Simulation summary

formula  space group  case  theory  volume [Å³/atom]  lab value
AlB2-type ZrB2  -  at 2.5 GPa  LDA  9.8  ZrB2 (P6/mmm) at ambient pressure: volume 10.18 Å³/atom (diffraction)
cubic elpasolite Cs2NaYF6  -  -  GGA-PBEsol  18.2  -
MgZnO2  P-6m2  -2% biaxial strain in the (0001) plane  PET-MAD-S 1.6 (machine-learned potential)  10.9  -
CoAgAl3  P3m1  -  PET-OMat-S (machine-learned potential)  15.6  -
tetragonal ordered Mg0.5Hg0.5S  P-4m2, tetragonal  -2% biaxial strain in the (001) plane  GGA-PBE  24.6  -
hexagonal TiMoAlC  P6_3mc, hexagonal  -  MACE-MPA-0 (machine-learned potential)  13.4  -
tetragonal InAl2P3  I-4m2, tetragonal  -  GGA-PBEsol  22.0  -
Ti3Ru2Os  P-3m1  -  PET-OMAD-S (machine-learned potential)  14.2  -
rhombohedral LiNO3  R-3c, rhombohedral  -  GGA-PBEsol  9.4  -
rhombohedral ordered Sc0.5In0.25Al0.25N  R-3m, rhombohedral  -  GGA-PBE  11.2  -
half-Heusler TiCoSb  F-43m, cubic  at 2 GPa  r²SCAN  16.5  -
hexagonal SrIn2  P6_3/mmc, hexagonal  -  LDA  27.5  -
trigonal ordered Sc0.5Ga0.5N  P3m1, trigonal  -  RPBE  13.6  -
orthorhombic Li2PdO2  Immm, orthorhombic  -0.75% uniaxial strain along [010]  GGA-PBEsol  10.2  unstrained Li2PdO2 (Immm): volume 10.41 Å³/atom (diffraction)
tetragonal ordered Sc0.25Ga0.25Al0.5N  I-4, tetragonal  -  PET-OMat-S (machine-learned potential)  11.9  -
tetragonal Mg3S2Se  I-4m2, tetragonal  -  PET-MAD-S 1.6 (machine-learned potential)  23.9  -
smithsonite (ZnCO3)  R-3c  -  MACE-MPA-0 (machine-learned potential)  9.9  volume 9.39 Å³/atom (diffraction)
hexagonal AuPd2Sn  P-6m2, hexagonal  -  r²SCAN  18.1  -
KLiTe  P4/nmm  at 4 GPa  vdW-DF-C09  25.5  KLiTe (P4/nmm) at ambient pressure: volume 30.12 Å³/atom (diffraction)
δ-Ni2Al3  -  -  EAM (force field)  15.7  -
fcc Ca  Fm-3m  -  GGA-PBEsol  40.6  volume 43.34 Å³/atom (diffraction)
Nowotny–Juza LiZnN  -  -  LDA  9.2  volume 9.67 Å³/atom (diffraction)
tetragonal ordered Ge0.5Si0.5C  P-4m2, tetragonal  -  GGA-PBEsol  11.2  -
tetragonal ordered Hf0.5Zr0.5N  P4/nmm, tetragonal  -  r²SCAN  11.8  -
cubic BAs  -  -1.5% biaxial strain in the (001) plane  r²SCAN  13.4  unstrained BAs (F-43m): volume 13.63 Å³/atom (diffraction)
BGa2AlN4  P-42m  -  GGA-PBEsol  9.6  -
hexagonal Ta3Al  P6_3/mmc, hexagonal  -  EAM (force field)  18.2  -
cubic ordered Na1.25Li0.75Te  P-43m, cubic  -  GGA-PBEsol  28.5  -
NiAs-type IrSn  P6_3/mmc, hexagonal  -  GGA-PBE  19.9  volume 19.05 Å³/atom (diffraction)
tetragonal WVN  P4/nmm, tetragonal  -  GGA-PBEsol  10.9  -
cubic Sc4CuAu3  Im-3m, cubic  -  PET-MAD-S 1.6 (machine-learned potential)  19.0  -
rhombohedral AlZrC2  R-3m, rhombohedral  -  PET-OMat-S (machine-learned potential)  11.5  -